Computed values

## silver copper indium selenide AgCuIn₂Se₄ (#121), (100) facet, 8.9 Å film
HSE06 results
theoretical smallest direct gap: 1.092 eV
experimental value: AgCuIn2Se4 (alloy, I-42d): band gap 1.09 eV (film, 300 K, optical transmission)

## barium bismuth oxide BaBi₂O₆ (#162), (10-11) facet, 11.1 Å film
PBEsol results
theoretical smallest direct gap: 1.192 eV
experimental value: bulk BaBi2O6 (P-31m): band gap 2.6 eV (powder, 295 K, diffuse reflectance)

## barium calcium germanide BaCaGe (#62), (100) facet, 4.2 Å film
HSE06 results
theoretical smallest direct gap: 0.599 eV

## AgBO2 (C2/c), (001) surface, 11.4 Å film
HSE06 results
theoretical smallest direct gap: 3.462 eV

## silver tin chloride AgSnCl₃ (#148), (0001) facet, 12.0 Å film
HSE06 results
theoretical smallest direct gap: 4.051 eV

## Na2PtSe2 (Cmc21), (100) surface, 3.7 Å film
HISS results
theoretical smallest direct gap: 2.121 eV

## Ba2CaUO6 (P21/c), (010) surface, 12.2 Å film
HSE06 results
theoretical smallest direct gap: 3.416 eV

## LaAgSeTe(11-20) (#166), 7.1 Å film
HSE06 results
theoretical smallest direct gap: 2.089 eV